DFT results

## In3GaTe2Se2 (P3m1, no. 156), -1.5% uniaxial strain parallel to [1-100]
r2SCAN+rVV10 results
calculated energy gap: 0.80 eV

## Ti2SiGe (Pmmm)
DFT (LDA) results
remark: without LO-TO splitting
highest phonon wavenumber at q = 0 (without LO–TO splitting): 375 cm-1

## Sc2AlN3 (Immm, no. 71)
DFT-r2SCAN results
remark: without LO-TO splitting
highest phonon wavenumber at q = 0 (without LO–TO splitting): 639 cm-1

## La2IrAuSi2 (Imm2, no. 44)
DFT-PBEsol results
density of electronic states g(E) within roughly 0.2 eV on either side of the Fermi level: 0.655 states/eV per atom

## D022 Mn3Ga (I4/mmm, no. 139), +3% uniaxial strain parallel to [100]
revTPSS results
net spin moment: 0.42 μB/atom
experimental value: unstrained Mn3Ga (D022, I4/mmm): saturation moment per atom = 0.26 μB

## Cs4Cu6Te5 (P31m, no. 157), +2.4% (11-20) biaxial strain, out-of-plane dimension fixed
DFT-PBE results
remark: doubtful
directional harmonic mean hole mass ⟨1/mh*⟩⁻¹: 2.034 m_e

## 14H-carborundum (P3m1, no. 156), -1.6% uniaxial strain parallel to [1-100]
EDIP (force field) results
E(ε) − E(0): 3.240 meV atom⁻¹
uniaxial stress σ (positive in tension): -6.267 GPa

## hafnium dioxide (HfO2) (P42/nmc, no. 137), -1.5% uniaxial strain parallel to [100]
PET-OMAD-S (machine-learned potential) results
lowest optical-branch frequency at the BZ center (negative for an imaginary mode): 45.06 cm-1

## Hf5NbC6 (C2/m), +2.4% biaxial strain in the (001) plane
DFT-r2SCAN results
density of electronic states g(E) within roughly 0.4 eV on either side of the Fermi level: 0.171 states/eV per atom
E(ε) − E(0): 24.74 meV atom⁻¹
average in-plane normal stress (+ tensile, − compressive): 13.18 GPa

## ZrPCl (P3m1), +1.2% biaxial strain in the (0001) plane
r2SCAN+rVV10 results
calculated energy gap: 2.10 eV

## Sr2HfPbO6 (P4/mmm, no. 123)
TPSS results
calculated minimum vertical band gap: 1.251 eV

## GeO2 (I41/amd), on the lattice of TiO2
GW (G0W0@PBEsol) results
calculated energy gap: 3.38 eV
experimental value: unstrained GeO2 (rutile, P42/mnm): band gap = 4.68 eV

## ZrVSe4 (P4/mmm, no. 123)
DFT-PBE results
net spin moment: 0.33 μB/atom

## Nb2S3Se (P3m1, no. 156)
GFN1-xTB (tight binding) results
remark: without LO-TO splitting
highest phonon wavenumber at q = 0 (without LO–TO splitting): 340 cm-1

## WTaSi4 (Pmma, no. 51)
DFT (LDA) results
density: 9.463 g/cm^3
mean NN distance: 2.598 Å
unit-cell parameter a: 4.094 Å
length of lattice vector b: 3.245 Å
lattice parameter c: 12.60 Å
W-site bond length averaged over the 10 nearest neighbours: 2.616 Å

## Pb2TiSnO6 (Pmm2, no. 25), lattice parameters set to Ba2TiSnO6 values
revTPSS results
calculated energy gap: 1.90 eV

## gamma titanium monoaluminide, +2.4% (100) biaxial strain, out-of-plane dimension fixed
DFT-PBEsol results
density of electronic states g(E) within roughly 0.2 eV on either side of the Fermi level: 0.932 states/eV per atom
average vF: 3.642 10⁵ m/s
E(ε) − E(0): 14.95 meV atom⁻¹
average in-plane normal stress (+ tensile, − compressive): 6.176 GPa

## NaLaHf2O6 (I-42m, no. 121), (110) in-plane biaxial strain of +1%
DFT-r2SCAN results
remark: doubtful
E(ε) − E(0): 2.958 meV atom⁻¹

## LuHfNbAl (Pmm2, no. 25)
DFT-PBEsol results
density of electronic states g(E) within roughly 0.2 eV on either side of the Fermi level: 1.298 states/eV per atom
average vF: 2.519 10⁵ m/s

## HgCd2S2Se (Imm2, no. 44)
Stillinger-Weber (force field) results
volume: 25.9 A^3/atom

## α-caustic soda, (001) in-plane biaxial strain of +4.5%
DFT-PBEsol results
conduction-band effective mass: 0.48 m_e

## Ni3Cu5 (Cm)
DFT-PBEsol results
d_min(Cu–first shell): 2.466 Å
distance from copper to the furthest atom in its first coordination sphere: 2.527 Å

## In2AlAsSb2 (Pm, no. 6), (010) in-plane biaxial strain of +0.5%
CHGNet 0.3.0 (machine-learned potential) results
volume: 31.8 A^3/atom

## ZrTiO4 (P-4m2), at 12 GPa
GW (G0W0@PBE) results
calculated minimum vertical band gap: 4.035 eV
experimental value: ZrTiO4 (alloy, Pbcn) at ambient pressure: band gap = 3.65 eV (diffuse reflectance at room temperature)

## Ga4AsP3 (Amm2, no. 38)
DFT-PBE results
lowest optical-branch frequency at the BZ center (negative for an imaginary mode): 68.57 cm-1

## CaHgAs (P63/mmc)
DFT-PBEsol results
density of electronic states g(E) within roughly 0.2 eV on either side of the Fermi level: 0.401 states/eV per atom

## CsRbSn2Cl6 (P4/mmm, no. 123)
PW91 results
directional harmonic mean hole mass ⟨1/mh*⟩⁻¹: 0.069 m_e

## GeBiSbTe4 (R3m)
MACE-MPA-0 (machine-learned potential) results
polycrystalline shear modulus in the Voigt-Reuss-Hill approximation: 8.48 GPa
polycrystalline Young's modulus (Hill): 23.73 GPa
elastic modulus C11: 54.76 GPa
elastic modulus C12: 28.00 GPa
elastic modulus C13: 33.00 GPa
elastic modulus C33: 53.04 GPa

## VGeSi (F222, no. 22), (010) in-plane biaxial strain of +0.8%
DFT-PBE results
density of electronic states g(E) within roughly 0.2 eV on either side of the Fermi level: 0.653 states/eV per atom
E(ε) − E(0): 2.135 meV atom⁻¹
average in-plane normal stress (+ tensile, − compressive): 2.925 GPa

## NiPdGeSi (Pm)
DFT-r2SCAN results
volume: 14.0 A^3/atom

## lead zirconate titanate 50/50 (Pb2ZrTiO6) (Pmm2, no. 25)
DFT-PBE results
calculated energy gap: 2.34 eV

## SrHg (Pm-3m)
DFT-r2SCAN results
volume: 31.5 A^3/atom
experimental value: volume = 30.93 Å³/atom (diffraction)